Simulation summary

When ZnCO3 (R-3c) is measured, the formation enthalpy is -812.5 kJ/mol (smithsonite, 298.15 K). With PBE+D4, we obtain for smithsonite (zinc carbonate) (space group R3̄c, no. 167) (remark: doubtful: it includes the strain energy of another functional's geometry) a ΔHf of -1.5 eV per atom. In the lab, unstrained NbC (Fm-3m) shows a volume of 11.16 Å³/atom (diffraction). Calculations on rock-salt niobium monocarbide (+3% biaxial strain in the (001) plane) with DFT-PBEsol yield a volume of 12 A^3/atom.